Benchmark for CeRh3B2 (P6/mmm)

### Debye temperature
| source | value | notes |
|---|---|---|
| r²SCAN | 462 K | calculated |
| experiment | 432 K | calorimetric, T^3 term of low-temperature specific heat |

### Band gap
| source | value | notes |
|---|---|---|
| r²SCAN | 0.00 eV | calculated |
| PBE | 0.00 eV | calculated |
| experiment | 0 eV | a metal, no gap |

### Net moment
| source | value | notes |
|---|---|---|
| r²SCAN | 0.155 μB/atom | calculated |
| PBE | 0.115 μB/atom | calculated |
| experiment | 0.06667 μB | saturation moment per atom, hexagonal, quoted from earlier experiments |
| experiment | 0.067 μB | saturation moment per atom |

### Lattice constant c
| source | value | notes |
|---|---|---|
| PBEsol | 3.072 Å | calculated |
| experiment | 3.09 Å | diffraction |
| experiment | 3.08 Å | diffraction |

### Lattice constant a
| source | value | notes |
|---|---|---|
| PBEsol | 5.417 Å | calculated |
| experiment | 5.499 Å | diffraction |
| experiment | 5.47 Å | diffraction |

### Volume
| source | value | notes |
|---|---|---|
| PBE | 13.45 Å³/atom | calculated |
| r²SCAN | 13.32 Å³/atom | calculated |
| experiment | 13.46 Å³/atom | diffraction |